- monoclinic BiSbSe3 (No. 11): PBE+D3(BJ) average distance from the Se site to its first coordination shell 2.931 angstrom
- 2H-Si, +1.2% uniaxial strain along [1-100]: SCC-DFTB (tight binding) (remark: without LO-TO splitting) highest Γ-point phonon frequency 507 cm⁻¹; vs measured: unstrained Si (4-layer polytype, P63/mmc): highest zone-centre phonon 516 cm⁻¹ (powder, Raman at room temperature)
- AlB3P4 (Imm2): PET-MAD-S 1.6 (machine-learned potential) (remark: doubtful: it includes the strain energy of another functional's geometry) formation energy 0.15 eV per atom
- rhombohedral Co2Pd2Mn (No. 160): revTPSS electronic density of states near the Fermi level (within about 0.2 eV) 0.852 states/eV per atom, DOS spin polarization near EF -48.09 %, highest spin magnetic moment among all atomic sites 3.474 μB
- NaMgBO3 (C2/c): DFT-PBEsol directionally averaged hole effective mass (harmonic mean) 1.600 m0
- CaF2-type NiSi2, -2.4% biaxial strain in the (110) plane: PET-OMAD-S (machine-learned potential) average volume per atom 12.8 Å^3/atom; vs measured: unstrained NiSi2 (Fm-3m): volume 13.17 Å³/atom (diffraction)
- tetragonal In2GaAlAs4 (No. 115): PET-OMat-S+D3(BJ) (machine-learned potential) average volume per atom 25.6 Å^3/atom
- monoclinic Ge7Se6Te (No. 12): MACE-MPA-0 (machine-learned potential) frequency of the lowest Γ-point optical mode (negative values denote imaginary frequencies) -44.88 cm⁻¹